Simulation summary

## cubic Ti2Fe3BiSb (space group Fd-3m)
DFT-PBEsol results
density: 9.20 g/cm³
states at Fermi level: 0.47 per eV per atom

## Co3Si4O12 (space group C2/m)
DFT-r2SCAN results
net magnetic moment: 0.00 μB per atom

## tetragonal yttrium oxyiodide (space group P4/nmm)
r²SCAN+D4 results
theoretical band gap: 3.89 eV

## rhombohedral TlCdO2Cl (space group R-3m)
rev-vdW-DF2 results
density: 6.87 g/cm³
energy above competing phases: 63 meV/atom

## cubic TiTa3C4 (space group Pm-3m)
DFT-r2SCAN results
shear modulus: 233.4 GPa
Young's modulus: 564 GPa

## tetragonal RbMnAs (space group P4/nmm)
r²SCAN+rVV10 results
largest atomic moment: 4.09 μB
magnetisation: 0.00 T
lead of parallel spins over the best other order: -354 meV per magnetic atom
observed: ordered moment = 4.05 μB (for Mn, at 10.6 K, by neutron diffraction)

## Rb2NiMnBr6 (space group Fm-3m)
r²SCAN+U+rVV10 results
volume: 28.4 Å³ per atom

## orthorhombic AgHgOBr (space group Pmma)
r²SCAN+rVV10 results
theoretical band gap: 0.65 eV

## monoclinic Ni3Fe3O8 (space group C2/m)
DFT-r2SCAN results
formation energy: -1.31 eV per atom

## tetragonal CuNiPd2Te2 (space group P-4m2)
DFT-r2SCAN results
shear modulus: 17 GPa
Young's modulus: 49 GPa

## VI3 (space group P63/mcm)
DFT-HSE06 results
band gap by HSE06: 1.06 eV
observed: VI3 (phase not stated): band gap = 0.7 eV (bulk)

## orthorhombic Mn(HF2)2 (space group Fddd)
r²SCAN+U+rVV10 results
density: 3.45 g/cm³
energy above competing phases: -13 meV/atom